First-principles data

Calculations on Mg2HgO3 (R-3m) with r²SCAN yield an electron band mass of 0.42 m0.
Calculations on hexagonal GaN (biaxial ε∥ = +3%, (10-10) plane) with HSE06 yield a cell volume per atom of 11.9 Å^3/atom. In experiments on unstrained GaN (P63mc), the volume is 11.52 Å³/atom (diffraction).
With r²SCAN, we obtain for VPdAl2 (P4/mmm) a density of states within about 0.2 eV of the Fermi energy of 0.627 states/eV per atom, a mean magnitude of the group velocity on the Fermi surface of 3.559 10⁵ m/s, an isotropically averaged Drude plasma energy of 4.254 eV, an intraband plasma energy for polarisation parallel to the basal plane of 4.233 eV, a Drude ħω_p (c-axis component) of 4.296 eV and a direction-averaged ρλ of 11.60 10⁻¹⁶ Ω m².
Calculations on B19 VPt ([001] axis strained uniaxially by +4.5%) with WC yield a density of states within about 0.2 eV of the Fermi energy of 1.062 states/eV per atom and a mean magnitude of the group velocity on the Fermi surface of 3.001 10⁵ m/s.
Calculations on Re3S3Se2Te (Cm) with r2SCAN+rVV10 yield a density of states within about 0.4 eV of the Fermi energy of 0.344 states/eV per atom.
Calculations on Heusler ScCu2In (Fm-3m) with r²SCAN yield a calculated band gap Eg of 0.00 eV.
With r²SCAN, we obtain for Rb4Pd2As3P (Pm) (remark: doubtful) a directionally averaged hole effective mass (harmonic mean) of 0.769 m0.
With r²SCAN, we obtain for CsPbIrH6 (P3m1) a static k value of 18.3.
Calculations on Rb2PbZnF6 (Fm-3m) with PET-MAD-S 1.6 (machine-learned potential) (remark: without LO-TO splitting) yield a top zone-centre optical mode of 486 cm-1.
With PBEsol, we obtain for Sr3S2Te (P-3m1) a cell volume per atom of 29.5 Å^3/atom.
With PBEsol, we obtain for Hf2C (R-3m) (remark: doubtful: two programs disagree under PBEsol) a cell volume per atom of 15.9 Å^3/atom.
With HISS, we obtain for TiTaGaAl (Pmmm) a calculated band gap Eg of 0.00 eV.
Calculations on NbIr3 (Pm-3m) (uniaxially strained by +3% along [111], zero transverse strain) with PBEsol yield a density of states within about 0.2 eV of the Fermi energy of 0.417 states/eV per atom, a mean magnitude of the group velocity on the Fermi surface of 5.867 10⁵ m/s, a strain-induced change in total energy of 26.77 meV atom⁻¹ and a uniaxial stress (+ tensile, − compressive) of 18.75 GPa.
Calculations on TaCu (Cmcm) with MACE-MPA-0 (machine-learned potential) (remark: without LO-TO splitting) yield a top zone-centre optical mode of 215 cm-1.
Calculations on Mg3Mn2FePt6 (Cmmm) with LDA (remark: not the ground state) yield a net spin moment of 1.01 μB per atom.
Calculations on GaIn4As3P2 (R3m) with PET-MAD-S 1.6 (machine-learned potential) yield a polycrystalline shear modulus in the Voigt-Reuss-Hill approximation of 28.76 GPa, a Young's modulus E in the Hill approximation of 74.42 GPa, a C11 of 101.6 GPa, a C12 of 40.56 GPa, a C13 of 34.49 GPa and a C33 of 119.6 GPa.